DFT-r2SCAN run on U3NiRu2Al3 in P-62m finished: maximum spin moment within an atomic sphere = 1.96 Bohr magnetons
DFT-r2SCAN run on titanium iron antimonide (Ti2FeSb) in P21/m finished: maximum spin moment within an atomic sphere = 2.31 Bohr magnetons
r²SCAN+U run on Li3MnSiO4(CO3) in P21/m finished: maximum spin moment within an atomic sphere = 3.32 Bohr magnetons
r²SCAN+rVV10 run on Sr2RhIr intermetallic in Cm finished: maximum spin moment within an atomic sphere = 0.62 Bohr magnetons
r²SCAN+U run on sodium ytterbium manganese oxide (NaYbMnO3) in Cmcm finished: maximum spin moment within an atomic sphere = 3.71 Bohr magnetons, ΔE (lowest non-altermagnetic order minus lowest altermagnetic order) = -29 meV per magnetic atom
r²SCAN+U run on strontium manganese molybdenum oxide (Sr2MnMoO6) in I4/m finished: maximum spin moment within an atomic sphere = 3.36 Bohr magnetons; vs expt.: Sr2MnMoO6 (P21/c): ordered moment = 4.17 μB (for Mn, 1.8 K, neutron powder diffraction)
r²SCAN+rVV10 run on thallium lead neptunium selenide (Tl3Pb2NpSe6) in C2/m finished: maximum spin moment within an atomic sphere = 2.77 Bohr magnetons
DFT-r2SCAN run on YSc2Cu intermetallic in Cmcm finished: maximum spin moment within an atomic sphere = 0.13 Bohr magnetons
r²SCAN+rVV10 run on C10H14Cl2MnN2O2 in P-1 finished: maximum spin moment within an atomic sphere = 4.24 Bohr magnetons
DFT-r2SCAN run on ScMnGa5 intermetallic in P4/mmm finished: maximum spin moment within an atomic sphere = 2.88 Bohr magnetons
DFT-r2SCAN run on Na3PuO4(O2) in P21/c finished: maximum spin moment within an atomic sphere = 1.01 Bohr magnetons, ΔE (lowest non-altermagnetic order minus lowest altermagnetic order) = -1.4 meV per magnetic atom
r²SCAN+U run on zinc manganese oxide (ZnMnO3) in Pnma finished: maximum spin moment within an atomic sphere = 2.57 Bohr magnetons, average spin splitting within 1 eV below the valence band maximum = 0.038 eV, mean spin-splitting energy over the first 1 eV of the unoccupied bands = 0.033 eV, ΔE (lowest non-altermagnetic order minus lowest altermagnetic order) = 2.9 meV per magnetic atom
DFT-r2SCAN run on Zr2MoCo intermetallic in P4/mmm finished: maximum spin moment within an atomic sphere = 1.39 Bohr magnetons
r²SCAN+U+rVV10 run on Rb2CuBr2Cl2 in Cmce finished: maximum spin moment within an atomic sphere = 0.54 Bohr magnetons, ΔE (lowest non-altermagnetic order minus lowest altermagnetic order) = -12 meV per magnetic atom
DFT-r2SCAN run on USi2 in I41/amd finished: maximum spin moment within an atomic sphere = 2.15 Bohr magnetons
DFT-r2SCAN run on chromium monoboride in Pnma finished: maximum spin moment within an atomic sphere = 1.07 Bohr magnetons
r²SCAN+U run on potassium gold plutonium oxide (K2AuPuO6) in I4/mmm finished: maximum spin moment within an atomic sphere = 1.02 Bohr magnetons
DFT-r2SCAN run on manganese titanium selenide (MnTi5Se10) in P-1 finished: maximum spin moment within an atomic sphere = 4.18 Bohr magnetons
r²SCAN+U run on Ba2CeFe2O6 in R-3m finished: maximum spin moment within an atomic sphere = 3.21 Bohr magnetons
r²SCAN+U run on Na2CuMnO4 in P2/m finished: maximum spin moment within an atomic sphere = 3.27 Bohr magnetons
DFT-r2SCAN run on MnPd3Ga intermetallic in C2/c finished: maximum spin moment within an atomic sphere = 4.07 Bohr magnetons
DFT-r2SCAN run on Y3CSb in Cmcm finished: maximum spin moment within an atomic sphere = 0.08 Bohr magnetons
DFT-r2SCAN run on ScHfIn2 intermetallic in P4/mmm finished: maximum spin moment within an atomic sphere = 0.45 Bohr magnetons
DFT-r2SCAN run on Nb2O(PO4)2 in Cmce finished: maximum spin moment within an atomic sphere = 0.44 Bohr magnetons, ΔE (lowest non-altermagnetic order minus lowest altermagnetic order) = -21 meV per magnetic atom